Calculated properties

formula, space group, expt., theory, volume [Å^3/atom]
AlNi₂Zr₂Sb, "I4̄2d, tetragonal", -, DFT-r2SCAN, 18.2
C₂H₅N₃O₄S₂, "P2₁2₁2₁, orthorhombic", "volume 10.85 Å³/atom (120 K, diffraction)", r2SCAN+rVV10, 10.5
Rh₂FeCr, "Pmmm, orthorhombic", -, DFT-r2SCAN, 13.2
NpY₃K₃Se₈, "R3̄m, rhombohedral", -, r2SCAN+rVV10, 30.4
Ba7HfN6, Pbcn, -, DFT-r2SCAN, 23.2
Ba₂F₅, "Ibam, orthorhombic", -, DFT-r2SCAN, 16.9
ZnLa₆Si₂, "Immm, orthorhombic", -, DFT-r2SCAN, 30.4
Rh₅TiCa₂B₂, "P4/mbm, tetragonal", -, DFT-r2SCAN, 14.1